First-principles data

[HSE06@PBE] YAl3N4 [Pm]: theoretical minimum vertical band gap = 4.144 eV
[HSE06 hybrid DFT] Bi3Te2Se [P3m1] (remark: doubtful: the step to a band edge, which was taken from another method's bands, may not hold here): theoretical minimum vertical band gap = 0.382 eV
[GLLB-SC] Re2Se3S, freestanding sheet, +1.5% in-plane biaxial strain: theoretical minimum vertical band gap = 1.973 eV
[HSE06@PBE] w-boron nitride: theoretical minimum vertical band gap = 9.985 eV [expt.: BN (hexagonal (h-BN), P63/mmc): smallest direct gap = 6.4 eV (film, 300 K, photocurrent spectroscopy)]
[DFT (PBEsol)] La2ZnO4 [Cmce]: theoretical minimum vertical band gap = 2.178 eV
[HSE06@PBE] KBe2BO3Cl2 [R32]: theoretical minimum vertical band gap = 7.084 eV
[HSE06@PBE] MgZnGaAl3O8 [R3m]: theoretical minimum vertical band gap = 5.807 eV
[r2SCAN meta-GGA] SnSi3 [Pmn21], under +3.6% shear between [010] and [100]: theoretical minimum vertical band gap = 0.411 eV
[PBE0@PBE] HfPtS4 [P2/m]: theoretical minimum vertical band gap = 2.501 eV
[DFT (PBE)] In2GaAlS6 [R3]: theoretical minimum vertical band gap = 0.901 eV
[GW (G₀W₀@PBE)] NaLi3H4 [Pmmm], +1.5% (100) biaxial strain: theoretical minimum vertical band gap = 5.455 eV
[HSE06 hybrid DFT] In3ScN4 [P-43m], on the lattice of Y3ScN4: theoretical minimum vertical band gap = 1.441 eV
[HSEsol] TlGaSSe, freestanding sheet: theoretical minimum vertical band gap = 2.266 eV
[rev-vdW-DF2] lutetium(III) chloride [P63/m], in the LaCl3 lattice: theoretical minimum vertical band gap = 4.418 eV
[PBEsol0] BiTaO4 [I41/a]: theoretical minimum vertical band gap = 5.330 eV [expt.: BiTaO4 (P-1): band gap = 3.06 eV (powder, UV-vis diffuse reflectance)]
[DFT (PBE)] ScSi2TaO8 [I-4m2], under uniaxial strain of +1% in the [001] direction: theoretical minimum vertical band gap = 3.807 eV
[GW (G₀W₀@PBE)] ScInO3 [R-3]: theoretical minimum vertical band gap = 4.855 eV
[HSE06@PBE] Na3MgYSe4 [P-43m]: theoretical minimum vertical band gap = 3.203 eV
[HSE06@PBE] trilithium phosphate [Pnma]: theoretical minimum vertical band gap = 7.761 eV [expt.: band gap = 8.0 eV (γ, single crystal)]
[HSE06@PBE] lead(II) sulfide, freestanding sheet, in the SnS lattice: theoretical minimum vertical band gap = 2.010 eV
[GW (G₀W₀@LDA)] Mo2Se3Te [P3m1], under uniaxial strain of -0.5% in the [11-20] direction (remark: doubtful): theoretical minimum vertical band gap = 1.278 eV [expt.: Mo2Se3Te (alloy, P63/mmc): optical gap = 1.42 eV (1 layer, photoluminescence peak)]
[r2SCAN meta-GGA] Heusler TiFe2Sn [Fm-3m], -0.8% (001) biaxial strain: theoretical minimum vertical band gap = 0.358 eV
[HSE06@PBE] KLiTa2O6 [Amm2]: theoretical minimum vertical band gap = 4.601 eV
[HSE06@PBE] Si5GeN8 [Pm]: theoretical minimum vertical band gap = 5.682 eV
[B3LYP] TiO2 [P42/nmc], on the lattice of HfO2: theoretical minimum vertical band gap = 3.879 eV [expt.: unstrained TiO2 (anatase, I41/amd): smallest direct gap = 3.98 eV (experiment quoted from earlier work)]
[HSE06@PBE] Ga6Al2P7As [P3m1], +1.5% (0001) biaxial strain: theoretical minimum vertical band gap = 1.865 eV
[HSE06 hybrid DFT] Al3PAsSb [Imm2]: theoretical minimum vertical band gap = 1.875 eV
[GW (G₀W₀@LDA)] Cu4OS [P-43m], under uniaxial strain of -2% in the [111] direction: theoretical minimum vertical band gap = 1.727 eV
[HSE06@PBE] Ge2STe [Cm]: theoretical minimum vertical band gap = 0.798 eV
[PBEsol+D3(BJ)] demicheleite-(I) (bismuth sulfide iodide): theoretical minimum vertical band gap = 1.683 eV [expt.: smallest direct gap = 1.63 eV (room-temperature photoluminescence peak)]
[HSE06@PBE] Ruddlesden–Popper Li2SrNb2O7 [I4/mmm], +1% (001) biaxial strain: theoretical minimum vertical band gap = 3.937 eV
[PBE0@PBE] γ-tellurium dioxide, (100) biaxial strain, ε∥ = +2%, ε⊥ = 0: theoretical minimum vertical band gap = 5.083 eV [expt.: unstrained TeO2 (alpha-TeO2 (paratellurite), P41212): smallest direct gap = 3.79 eV (powder, diffuse reflectance spectroscopy)]